Computed values

At the PBE+D3 level, PbSi5C6 (space group P3m1) (remark: doubtful: it includes the strain energy of another functional's geometry) shows a formation energy from the elements of 0.05 eV atom⁻¹.

At the GGA-PBEsol level, face-centered cubic ruthenium shows a C44 of 273.4 GPa, a Poisson's ratio νH in the Hill approximation of 0.245, a speed of sound (longitudinal, polycrystalline) of 7.007 km/s, a shear sound speed (polycrystalline) of 4.071 km/s and a Debye temperature ΘD from the average sound velocity of 566.6 K. Experiment gives Ru (P63/mmc) a longitudinal speed of sound of 6728 m/s (polycrystal, 293 K). Experiment gives Ru (hcp, P63/mmc) a Poisson's ratio of 0.25 (298 K, annealed) and a transverse speed of sound of 3740 m/s. Experiment gives Ru (hexagonal, P63/mmc) a Debye temperature of 600 K (approximate).

At the GGA-PBEsol level, NiTi2S2Se2 (space group C2/m) shows a formation energy from the elements of -1.14 eV atom⁻¹.

According to PW91, Ruddlesden-Popper Sr2TiO4 (space group I4/mmm) (-1% biaxial strain in the (110) plane) has a theoretical smallest direct gap of 2.158 eV.

At the GGA-PBE level, GaInAs2 (space group P-4m2) (in the GaInP2 lattice) shows a theoretical smallest direct gap of 0.559 eV. In the lab, unstrained Ga0.5In0.5As (alloy, F-43m) shows a band gap of 0.75 eV.

At the r²SCAN level, ZrPtSi (space group Pnma) shows a formation energy from the elements of -1.24 eV atom⁻¹.

At the GGA-PBEsol level, HgZnSiSe2S2 (space group P-4) (biaxially strained by +3% in the (110) plane) shows a cell volume per atom of 23.8 Å³ per atom.

At the HSE level, ZrTiS2Se2 (space group P3m1) (remark: doubtful: the step to a band edge, which was taken from another method's bands, may not hold here) shows a theoretical electronic band gap of 0.48 eV.

At the GGA-PBE level, magnesium (Mg) (space group Fm-3m) shows a bulk modulus K of 35 GPa. Experimentally, Mg (P63/mmc) has a bulk modulus of 35.5 GPa.

At the GGA-PBE level, Ag2NiSn (space group Pmn21) (under biaxial strain of -2.4% in the (010) plane, other dimensions fixed) shows a density of states N(E) averaged over approximately EF ± 0.2 eV of 0.448 states/eV per atom.

At the WC level, magnesium germanium nitride (MgGeN2) (space group P3m1) (remark: doubtful: the gap is so narrow that the bands may be crossed or inverted) shows a theoretical electronic band gap of 0.05 eV. Experiment gives MgGeN2 (Pna21) a band gap of 4.28 eV (film, optical transmittance).

According to GGA-PBEsol, KInS2 (space group R-3m) (biaxially strained by -0.75% in the (0001) plane) has a harmonic mean of the directional hole effective masses of 0.644 m₀, a total energy per atom referenced to zero strain of 0.940 meV per atom and an average in-plane normal stress (+ tensile, − compressive) of -0.817 GPa.

According to GGA-PBEsol, Tl2LiBiCl6 (space group P4/mmm) has a me* of 0.19 m₀.

According to GGA-PBEsol, NaLaSn2O6 (space group P4/mmm) has a cell length a of 4.020 Å, a lattice parameter c of 8.173 Å, a mass density of 6.226 g/cm³ and a mean NN distance of 2.175 Å.

According to TPSS, an ultrathin sheet of SnSSe has a conduction band minimum below the vacuum level of 5.06 eV.

According to r²SCAN, GePb2O6 (space group C222) has a cell volume per atom of 22.0 Å³ per atom.